Calculated properties

PbCd2SeS2 in Cm
functional: r²SCAN
density: 5.429 g/cm³
mean distance to the nearest neighbour: 2.597 Å
lattice constant a: 13.80 Å
lattice constant b: 4.297 Å
lattice constant c: 6.337 Å
β of the conventional cell: 110.5 °

calcium telluride in P63/mmc, at 1.5 GPa, started as NiAs type
functional: GGA-PBEsol
volume: 30.6 Å³/atom
expt.: CaTe (Fm-3m) at ambient pressure: volume = 31.93 Å³/atom (diffraction)

Hf2ZrSiO8 in I-4
functional: MS0
formation energy: -3.50 eV/atom

YCuOS in P4/nmm, at 5 GPa
functional: r²SCAN
lowest optical phonon at the zone centre (negative if imaginary): 68.68 cm⁻¹

rock-salt TlBr in Fm-3m
functional: HSE
calculated smallest direct gap: 2.994 eV
expt.: TlBr (Pm-3m): smallest direct gap = 3.05 eV (optical)

CaO in Pm-3m
functional: rigid-ion Morse (force field)
energy relative to the rocksalt structure: 214.7 meV/atom

Cs2KI3 in P-3m1
functional: GGA-PBEsol
formation energy: -1.67 eV/atom

MgNb2Ni3 in P4/mmm, +0.8% biaxial strain in the (001) plane
functional: r²SCAN+rVV10
density of states within about 0.2 eV of the Fermi level: 0.721 states/eV per atom

half-Heusler HfPtGe in F-43m
functional: r²SCANh
calculated band gap: 1.68 eV

FrRbK2OBr2 in I4mm
functional: r²SCAN
density: 3.773 g/cm³
mean distance to the nearest neighbour: 2.921 Å
lattice constant a: 5.268 Å
lattice constant c: 17.84 Å
mean distance from the Br site to its 9 nearest neighbours: 3.657 Å

Zr2CrMnFe2 in C2/m
functional: r²SCAN
remark: doubtful
volume: 15.5 Å³/atom

trichromium silicide in Fm-3m
functional: LDA
remark: without LO-TO splitting
highest zone-center phonon frequency: 399 cm-1